{"compound": "O11 Sb4 Ta2", "space_group": "P-1", "system": "biaxially strained by +3% in the (001) plane", "method": "MACE-MPA-0+D3(BJ) (machine-learned potential)", "energy relative to the unstrained cell [meV/atom]": 12.76, "mean in-plane stress, positive in tension [GPa]": 3.820}
{"compound": "Cd1 Li2 Se2 Si1 Te2", "space_group": "Fmm2", "method": "SG4", "remark": "doubtful", "mean electron mass [electron masses]": 0.24}
{"compound": "Al2 Mn2 Si1", "space_group": "P-3m1", "method": "SCAN", "density of states within about 0.2 eV of the Fermi level [states/eV per atom]": 0.560, "spin polarisation near the Fermi level [%]": -54.98, "largest spin moment on one atom [μB]": 2.538}
{"compound": "H6 Rb2 Si1", "space_group": "Fm-3m", "method": "PET-MAD-S 1.6 (machine-learned potential)", "remark": "without LO-TO splitting", "top optical phonon [cm⁻¹]": 1836, "experimental value": "highest zone-centre phonon 1742 cm⁻¹ (powder, Raman)"}
{"compound": "Ba2Zn2AsSbF2", "space_group": "P4mm", "method": "GGA-PBEsol", "lattice constant a [Å]": 4.295, "lattice constant c [Å]": 9.537, "density [g/cm³]": 6.043, "mean distance to the nearest neighbour [Å]": 2.620}
{"compound": "Li2AgAsSeS3", "space_group": "Cm", "system": "+2.4% biaxial strain in the (100) plane", "method": "MACE-MPA-0 (machine-learned potential)", "volume [Å³ per atom]": 23.2}
{"compound": "Co1 Ni3 Ru4", "space_group": "Imm2", "method": "PET-OMat-S (machine-learned potential)", "volume [Å³ per atom]": 12.4}
{"compound": "Ga3 Mn2", "space_group": "P4/m", "system": "ferromagnetic (001) planes stacked antiferromagnetically", "method": "GGA-PBEsol", "net moment [μB per atom]": 0.00}
{"compound": "As2 Ca2 O7", "space_group": "P-1", "method": "GGA-PBEsol", "onset of strong absorption (10 per μm) [eV]": 4.472, "reflectance at 589 nm [%]": 9.427, "refractive index at 589 nm": 1.886, "extinction coefficient at 589 nm": 0.000, "refractive index at 193 nm": 1.944, "extinction coefficient at 193 nm": 0.543}
{"compound": "C6H7FO3", "space_group": "P1", "method": "r2SCAN+D3(BJ)", "volume [Å³ per atom]": 8.1, "experimental value": "volume 8.39 Å³/atom (150 K, diffraction)"}
{"compound": "Ba2 O7 Pb1 Zr2", "space_group": "I4/mmm", "system": "under an applied pressure of 10 GPa", "method": "GGA-PBEsol", "volume [Å³ per atom]": 14.6}
{"compound": "La4PTe2S", "space_group": "P2/m", "method": "HSE06 hybrid DFT", "density of states within about 0.2 eV of the Fermi level [states/eV per atom]": 0.346, "shear modulus (Hill average) [GPa]": 38.93, "Young's modulus (Hill average) [GPa]": 98.03, "Poisson's ratio (Hill average)": 0.259, "longitudinal speed of sound in a polycrystal [km/s]": 4.439, "transverse speed of sound in a polycrystal [km/s]": 2.532}
{"compound": "La1 O6 Ti2 Y1", "space_group": "P4/mmm", "method": "MACE-MPA-0 (machine-learned potential)", "remark": "without LO-TO splitting", "top optical phonon [cm⁻¹]": 638}
{"compound": "As1 Pt1", "space_group": "P63/mmc", "method": "r2SCAN+SOC", "energy of formation [eV per atom]": -0.24}
{"compound": "Au2 Pd1 Zn2", "space_group": "R-3m", "method": "r2SCAN meta-GGA", "remark": "doubtful: two programs disagree under PBEsol", "refractive index at 193 nm": 1.368}
{"compound": "Mg2 Pb2 S1 Se3", "space_group": "P4mm", "method": "mTASK", "hole mass (harmonic mean over directions) [m_e]": 0.263}
{"compound": "Al3 As3 In3 P2 Sb1", "space_group": "Pmm2", "method": "DFT-LDA", "remark": "doubtful: it includes the strain energy of another functional's geometry", "energy of formation [eV per atom]": -0.29}
{"compound": "Mo3 Se6 Te2 Ti1", "space_group": "Imm2", "method": "r2SCAN+D3(BJ)", "longest distance from Ti to its first shell of neighbours [Å]": 2.590}
{"compound": "Ba1 O3 Zr1", "space_group": "P21/m", "system": "at the lattice parameters of BaTiO3", "method": "DFT-LDA", "hole mass (harmonic mean over directions) [m_e]": 1.786}
{"compound": "Ag1 F2 H1", "space_group": "R-3m", "method": "r2SCAN meta-GGA", "elastic constant C11 [GPa]": 44.08, "elastic constant C12 [GPa]": 43.32, "elastic constant C13 [GPa]": 53.58, "elastic constant C33 [GPa]": 77.89, "elastic constant C44 [GPa]": 1.95}
{"compound": "Al1 Co3 W2", "space_group": "P4/mmm", "method": "PET-OMat-S (machine-learned potential)", "lowest optical phonon at the zone centre (negative if imaginary) [cm⁻¹]": 91.50}
{"compound": "Co4 Ru1 Zr1", "space_group": "F-43m", "system": "+2% biaxial strain parallel to (001), zero out-of-plane strain", "method": "BEEF-vdW", "net moment [μB per atom]": 1.10}
{"compound": "Ba4PtLi", "space_group": "C2/m", "method": "PET-OMat-S (machine-learned potential)", "remark": "without LO-TO splitting", "top optical phonon [cm⁻¹]": 244}
{"compound": "Cu1 K1 Te3 U1", "space_group": "Cmcm", "method": "DFT-LDA", "theoretical band gap [eV]": 0.00}
{"compound": "Zr2Ti2C3", "space_group": "C2/m", "method": "RPA@r2SCAN", "energy of formation [eV per atom]": -0.89}
{"compound": "GdNiO2", "space_group": "P4/mmm", "system": "at 8 GPa", "method": "TASK", "theoretical band gap [eV]": 0.00}
{"compound": "Cl4 Cu2 Mn1", "space_group": "I-4", "method": "r2SCAN meta-GGA", "net moment [μB per atom]": 0.71}
{"compound": "Sn1 Te2", "space_group": "P-3m1", "method": "DFT-LDA", "density of states within about 0.2 eV of the Fermi level [states/eV per atom]": 0.573, "mean Fermi velocity [10⁵ m/s]": 8.400}
{"compound": "Mo5CuAl4", "space_group": "P4/mmm", "system": "on the lattice of Ti5CuAl4", "method": "BEEF-vdW", "density of states within about 0.2 eV of the Fermi level [states/eV per atom]": 0.844}
{"compound": "Mo3 Nb1 S7 Se1", "space_group": "P3m1", "method": "HSE06+D3(BJ)", "theoretical band gap [eV]": 0.00}
{"compound": "Co2 Ru1 Si2", "space_group": "R3m", "system": "at the lattice parameters of Co2NiSi2", "method": "HISS", "theoretical band gap [eV]": 0.00}
{"compound": "Al8 Ir3 Pt2 Rh3", "space_group": "Fmm2", "system": "Fmm2 ordered phase, 43% dissimilar pairs", "method": "r2SCAN meta-GGA", "density [g/cm³]": 11.37, "mean distance to the nearest neighbour [Å]": 2.590, "lattice constant a [Å]": 6.476, "lattice constant b [Å]": 8.203, "lattice constant c [Å]": 16.40}